Simulation summary

When CdGa2O4 (cadmium gallate) [#160] is calculated with HSE06@PBE, the calculated band gap is 3.05 eV. Experiment gives CdGa2O4 (Fd-3m) a band gap of 3.5 eV (powder, diffuse reflectance).